DFT-HSE06 run on Ba2Sr2Ti2Te7Se [No. 1] finished: ΔH_f = -1.49 eV atom⁻¹
DFT-HSE06 run on YPdZn [No. 63] (remark: doubtful: it includes the strain energy of another functional's geometry) finished: ΔH_f = -0.84 eV atom⁻¹
DFT-HSE06 run on CsBaF3 [No. 161] finished: calculated E_gap = 7.60 eV
DFT-HSE06 run on SrAg2S2 [I41/amd] (remark: without LO-TO splitting) finished: highest-frequency Γ mode without LO–TO splitting = 339 cm^-1
optPBE-vdW run on HfTa2W3 [No. 35] finished: ΔH_f = 0.05 eV atom⁻¹
DFT (LDA) run on KRbRuS2Cl4 [No. 119] (remark: doubtful: it includes the strain energy of another functional's geometry) finished: ΔH_f = -1.03 eV atom⁻¹
HSE12s run on Pd3CuZn2 [No. 123] (remark: without LO-TO splitting) finished: highest-frequency Γ mode without LO–TO splitting = 200 cm^-1
PET-OMAD-S (machine-learned potential) run on TiWC [Cm] finished: shear modulus (VRH average) = 126.5 GPa, isotropic Young's modulus in the Voigt–Reuss–Hill (VRH) scheme = 324.6 GPa, ν (Hill average) = 0.282, polycrystalline longitudinal sound velocity = 6.185 km s⁻¹, transverse sound velocity v_t of the polycrystalline aggregate = 3.406 km s⁻¹, Θ_D (elastic) = 488.7 K
DFT-HSE06 run on Hf3FeAl4 [P4/mmm] (remark: without LO-TO splitting) finished: highest-frequency Γ mode without LO–TO splitting = 426 cm^-1
SevenNet-0 (machine-learned potential) run on Zr3Hf2AlC2 [No. 156] finished: C44 = 33.73 GPa, ν (Hill average) = 0.343, polycrystalline longitudinal sound velocity = 4.732 km s⁻¹, transverse sound velocity v_t of the polycrystalline aggregate = 2.313 km s⁻¹, Θ_D (elastic) = 294.3 K
DFT-HSE06 run on CrWPt10 [No. 139] (remark: doubtful) finished: ΔH_f = -0.17 eV atom⁻¹
DFT-PBEsol run on HfZrVN2 [R3m] finished: resistivity–mean free path product in the basal plane = 17.98 10⁻¹⁶ Ω m², ρ_0λ along c = 8.837 10⁻¹⁶ Ω m², ν (Hill average) = 0.262, polycrystalline longitudinal sound velocity = 6.559 km s⁻¹, transverse sound velocity v_t of the polycrystalline aggregate = 3.723 km s⁻¹, Θ_D (elastic) = 532.7 K
DFT-HSE06 run on PbSnO3 [R-3c] finished: calculated E_g (direct) = 3.885 eV [expt.: PbSnO3 (Fd-3m): band gap = 2.8 eV (powder, UV-vis diffuse reflectance)]
PET-OMat-S (machine-learned potential) run on HfNbCu [No. 129] finished: cell volume per atom = 17.4 Å³/atom
DFT-HSE06 run on CrGaV2O8 [No. 12] finished: lattice constant a = 8.243 Å, b = 5.543 Å, cell parameter along the c axis = 6.062 Å, D_calc = 4.216 g/cm³, mean nearest-neighbour distance = 1.737 Å, β (conventional cell) = 90.02 °
PET-OMat-S (machine-learned potential) run on La5YAu4Hg2 [No. 107] finished: shear modulus (VRH average) = 18.78 GPa, isotropic Young's modulus in the Voigt–Reuss–Hill (VRH) scheme = 51.07 GPa, C11 = 88.54 GPa, C12 = 50.65 GPa, C13 = 45.40 GPa, C33 = 87.44 GPa
DFT-PBEsol run on BeCdGe2P4 [I-4] finished: minimum optical phonon frequency ω_min at the Γ point (imaginary modes negative) = 88.67 cm^-1
DFT-r2SCAN run on La2IrPd [No. 38] finished: ΔH_f = -0.83 eV atom⁻¹
DFT (LDA) run on CuCd2Zn3O6 [No. 146] finished: magnetic moment = 0.09 μ_B/atom
DFT-PBEsol run on ordered Cd0.5Zn0.5Se [No. 115], (001) in-plane biaxial strain of +1% (remark: doubtful) finished: mean electronic dielectric constant ε_∞ = 8.580, polarization-averaged long-wavelength refractive index = 2.929
DFT-PBEsol run on Cu3TaS4 (copper tantalum sulfide) [No. 215] finished: ν (Hill average) = 0.406, polycrystalline longitudinal sound velocity = 4.538 km s⁻¹, transverse sound velocity v_t of the polycrystalline aggregate = 1.808 km s⁻¹, Θ_D (elastic) = 232.0 K
DFT-r2SCAN run on Sc2WC2 [No. 15] finished: D_calc = 7.070 g/cm³, mean nearest-neighbour distance = 2.129 Å, lattice constant a = 5.470 Å, b = 9.744 Å, cell parameter along the c axis = 5.486 Å, β (conventional cell) = 106.9 °
DFT-HSE06 run on YPd2Ge2 [No. 139] (remark: without LO-TO splitting) finished: highest-frequency Γ mode without LO–TO splitting = 264 cm^-1
OFR2 run on B2 RhIn, +1.6% biaxial (110) strain at constant perpendicular cell length finished: D(E) averaged from about 0.2 eV below to about 0.2 eV above E_F = 0.622 states/eV per atom, mean Fermi velocity ⟨v_F⟩ = 3.942 10⁵ m/s, E_strained − E_unstrained = 8.962 meV atom⁻¹, mean in-plane stress σ_∥ (positive = tensile) = 5.574 GPa